Calculated properties

InDyI3Br in P-1, no. 2
functional: HSE06
remark: 4f levels left out
theoretical lowest direct bandgap: 3.26 eV
theoretical band-gap energy (incl. SOC): 3.15 eV

TcMo4Si3 in I4/mcm, no. 140, spin-orbit: if heavy
functional: linear response in r²SCAN
electron-phonon coupling constant: 0.71

Sn5P12S5 in Pm
functional: r²SCAN+rVV10, an upper bound
ferroelectric double-well depth: 6.3 meV per atom
ferroelectric switching barrier: 17.6 meV per atom

Cd4Mg4Li in P-3m1, no. 164
functional: r2SCAN
width of the spectral range with hyperbolic behavior: 0.00 eV
chroma in the L*a*b* color space: 2
CIELAB lightness: 93
redness (a*): 2
CIELAB b*: -1
smallest principal value of ħω_p: 6.07 eV

Li2Si in Pnma, no. 62
functional: r2SCAN
second-highest principal plasma energy divided by the highest: 0.58
integrated solar absorptance A_sol of an optically flat surface: 49 %
daylight transmittance at a film thickness of 10 nm: 44 %
plasmonic FOM (−Re ε/Im ε) at 532 nm: 0.00
reflectivity R(λ = 532 nm): 44 %
polarization-dependent reflectance difference (532 nm): 48 points

TlTi2C MAX phase, (10-12) facet
functional: r2SCAN
surface energy σ: 1.92 J/m²

Al5Mn6Si6 in I4mm, no. 107
functional: r²SCAN+rVV10
V/N: 11.8 A^3/atom

MoTl3F6 in R-3, no. 148
functional: r²SCAN+U
remark: the magnetic order is undecided
site magnetic moment (max.): 1.76 μB
saturation magnetisation μ_0M_s: 0.18 T
energy of the lowest non-ferromagnetic order relative to the ferromagnetic state: 0.0 meV per magnetic atom

Ruddlesden-Popper SnBa2O4
functional: HSE06
V/N: 16.3 A^3/atom
expt.: volume = 16.17 Å³/atom (diffraction)

LiHoMgWN4 in Pc
functional: r2SCAN
hydrostatic piezoelectric charge coefficient: 41.9 pC/N
max. piezoelectric shear coefficient d_shear: 196.5 pC/N
k²_max (thickness-shear mode): 65.9 %

Sc2Mn6S9 in P-31m, no. 162, (2-1-12) facet
functional: r2SCAN
ionisation energy: 5.24 eV

MnAlSi in F222
functional: r²SCAN+rVV10
V/N: 12.2 A^3/atom

MnTe in P4/nmm
functional: r²SCAN+rVV10
incompressibility: 19 GPa
expt.: MnTe (P63/mmc): bulk modulus = 54 GPa

Al7Au2N7 in P3m1, no. 156
functional: r2SCAN
calculated density: 6.08 g/cc
E_coh per atom: 5.40 eV per atom
DOS(E_F): 0.055 per eV per atom

BeMg2P2 in P6_3/mmc, no. 194
functional: G0W0 from r²SCAN
theoretical G0W0 band gap to which the spectrum is shifted: 2.04 eV
one-shot GW band gap: 2.04 eV

InRh2Lu in Fm-3m, no. 225
functional: r2SCAN
total magnetic moment per atom: 0.00 μ_B/atom

CdCs2SiSe4 in Pca2_1, no. 29
functional: r²SCAN+rVV10
rigidity modulus: 11 GPa
Young's modulus of elasticity: 29 GPa

Ba2Ca2Zn3As3F5 in P4/nmm
functional: r2SCAN
rigidity modulus: 33 GPa
Young's modulus of elasticity: 83 GPa

PtOs5B4 in P-6m2, no. 187
functional: r2SCAN
rigidity modulus: 183 GPa
Young's modulus of elasticity: 468 GPa

MoN2 in P-6m2, no. 187
functional: r2SCAN
lattice contribution to the thermal conductivity along a at 300 K (Boltzmann transport, r2SCAN functional): 143.20 W/(m·K)
BTE-calculated b-direction phonon thermal conductivity κ_ph at 300 K in r2SCAN: 143.20 W/(m·K)
r2SCAN BTE lattice thermal conductivity along c at 300 K: 181.04 W/(m·K)
Λ at κ_cum/κ_L = 0.5 (r2SCAN phonon BTE, 300 K): 298.6 nm
isotropic average of the lattice thermal conductivity tensor at 300 K without isotopic disorder (phonon Boltzmann equation, r2SCAN meta-GGA): 213.36 W/(m·K)
Γ_4ph/Γ_total of heat-carrying phonons at 300 K (r2SCAN, BTE): 0.7 %

Zn2SbI in I-42d, no. 122
functional: HSE06
theoretical lowest direct bandgap: 2.06 eV
theoretical band-gap energy (incl. SOC): 1.80 eV

BiLaO3 in R-3, no. 148, carriers: electrons
functional: PBEsol, with the gap widened to HSE06's
ion-clamped dielectric constant (E_g increased to the HSE06 value): 4.4
static relative permittivity ε_r with the bandgap opened to match HSE06: 22.2

Pd16B3 in C2/c, no. 15
functional: r2SCAN
V/N: 13.9 A^3/atom

ordered Sc1.5In0.5N in P6_3/mmc, no. 194
functional: G0W0 from r²SCAN
G0W0 electron lifetime at 2 eV: 5.1 fs
G₀W₀ IMFP for 2 eV electrons: 1.7 nm
G₀W₀ IMFP for 5 eV electrons: 0.3 nm
hot-hole lifetime at 2 eV (G0W0): 4.6 fs
inelastic mean free path (IMFP) of 2 eV holes from G₀W₀: 2.2 nm

CuNi3O4 in P4122
functional: r²SCAN+U+rVV10
calculated density: 6.88 g/cc
ΔE vs. competing phases: 40 meV per atom

BaCsP in Pbcn, no. 60
functional: r²SCAN+rVV10
calculated density: 4.39 g/cc
ΔE vs. competing phases: 17 meV per atom
E_coh per atom: 3.09 eV per atom

HfCa4N4 in Cmcm, no. 63
functional: r2SCAN
V/N: 17.0 A^3/atom

Ga3AuMg3 in C2/m, no. 12
functional: G0W0 from r²SCAN
G0W0 electron lifetime at 2 eV: 13.3 fs
G₀W₀ IMFP for 2 eV electrons: 10.6 nm
G₀W₀ IMFP for 5 eV electrons: 2.3 nm
hot-hole lifetime at 2 eV (G0W0): 7.5 fs
inelastic mean free path (IMFP) of 2 eV holes from G₀W₀: 5.1 nm

Y2BaS4 in Pnma, no. 62
functional: r2SCAN
rigidity modulus: 35 GPa
Young's modulus of elasticity: 88 GPa

PbTi2SnW2O12 in Pc
functional: r2SCAN
total magnetic moment per atom: 0.00 μ_B/atom

GaZnAs3 in Pnn2, no. 34
functional: HSE06
theoretical VBM–CBM gap: 1.50 eV

Sn2Ag3Si3P6 in I-43m, no. 217
functional: r2SCAN
calculated density: 4.90 g/cc
ΔE vs. competing phases: -49 meV per atom
E_coh per atom: 3.70 eV per atom